compound	symmetry	method	remark	cell volume per atom [Å^3/atom]	observed
V₂GeC	P6₃/mmc	MS2	-	12	-
tetragonal lanthanum dicarbide	I4/mmm	B3LYP	-	18	volume 16.95 Å³/atom (diffraction)
Eu3Fe5O12	Ia-3d	PBE	-	12	volume 12.20 Å³/atom (diffraction)
BaV₂O₆·H₂O	P2₁2₁2₁	LDA	-	13	-
YAB (YAl3(BO3)4)	R32	r2SCAN0	-	9	volume 9.03 Å³/atom (diffraction)
h-lutetium manganite	P6₃cm	HSE06+D3	-	12	volume 12.04 Å³/atom (diffraction)
Tl₂Hg₃Te₄	C2/c	HSE06+D3	-	30	volume 31.42 Å³/atom (293 K, diffraction)
Cs₂CdSn₃Se₈	P2₁2₁2₁	B3LYP	it relaxed far from the starting structure	42	volume 33.44 Å³/atom (293 K, diffraction)
europium orthovanadate (EuVO₄)	I4₁/amd	HSE06+D3	-	14	-
scheelite-type BaWO4	I41/a	r2SCAN+D3	-	17	-
RbPb₂Br₅	I4/mcm	BLYP	-	39	volume 32.05 Å³/atom (diffraction)
C15 ScAl₂	Fd3̄m	r2SCANh	-	18	-
skutterudite CeFe₄P₁₂	-	revTPSS	-	13	-
alpha-FeP4	P21/c	BLYP	-	16	FeP4 (C2221): volume 14.13 Å³/atom (diffraction)
palladium iodate (Pd(IO₃)₂)	Pbca	vdW-DF3-opt2	-	14	volume 14.76 Å³/atom (293 K, diffraction)
nickel orthotellurate (Ni₃TeO₆)	R3	BLYP	-	11	volume 10.37 Å³/atom (292 K, diffraction)